Rb2Bi3 [Fmmm] by PBE → lowest q = 0 optical phonon frequency ν_opt (minus sign if imaginary) 24.08 cm-1
B2 ruthenium aluminide [Pm3̄m] by MACE-MPA-0 (machine-learned potential) → volume per atom 14 Å3/atom [lab value: volume = 13.39 Å³/atom (diffraction)]
Al₂ScInN₄ [P2/m], uniaxially strained by +2.4% along [001] by SCAN → strain energy per atom 7.005 meV/atom, longitudinal stress in uniaxial tension (+) or compression (−) 9.485 GPa
Sn4Se5S3 [Cm] by HSE06@PBE → calculated VBM–CBM gap 1.1 eV
zincblende indium nitride by LAK (remark: without LO-TO splitting) → highest Γ-point phonon frequency 450 cm-1 [lab value: InN (F-43m): highest zone-centre phonon = 457 cm⁻¹ (film, Raman scattering)]
SnHfSi₂S₈ [Pmmm] by PBE → calculated density 4.032 g/cc, mean nearest-neighbor separation 2.377 Å, lattice parameter along the a axis 3.520 Å, lattice constant b 8.284 Å, cell length c 8.614 Å, avg. 1NN shell distance (S site) 2.507 Å
CdZn3Se4 [P3m1] by PBE+D3 → c33 112.6 GPa, c44 17.04 GPa, νH 0.355, polycrystalline longitudinal elastic wave velocity vl 4.124 km s⁻¹, transverse elastic wave velocity in the polycrystal 1.956 km s⁻¹, Debye temperature ΘD from the average sound velocity 225.2 K
beta-lead dioxide, uniaxially strained by -2% along [001] by PBE → strain energy per atom 3.067 meV/atom, longitudinal stress in uniaxial tension (+) or compression (−) -3.223 GPa
InGaSSe, sheet by PBEsol → calculated lowest direct bandgap 1.300 eV
NbSiC₂ [P3m1] by SCAN (remark: doubtful: it includes the strain energy of another functional's geometry) → E_form 0.0 eV per atom
CaC2-type yttrium dicarbide by PBEsol (remark: without LO-TO splitting) → highest Γ-point phonon frequency 1639 cm-1
infinite-layer CaFeO₂ [P4/mmm], keeping the CaCuO₂ lattice by PW91+U → density of states at the Fermi energy 0.080 states/eV per atom, DOS spin polarization near EF 33.85 %, maximum site-projected spin moment 3.697 μ_B
CsPbI3 [I4/mcm], +2.4% uniaxial strain along [100] by PBEsol → calculated VBM–CBM gap 1.3 eV
CoNiAl₂ [P2₁] by PBEsol → density of states N(E) averaged over approximately EF ± 0.2 eV 0.767 states/eV per atom
HfAsI [P3m1] by HSE06 → calculated VBM–CBM gap 2.0 eV
YAl₃Ga₂N₆ [P3m1], biaxial ε∥ = -3.6%, (0001) plane by PBEsol (remark: without LO-TO splitting) → highest Γ-point phonon frequency 772 cm-1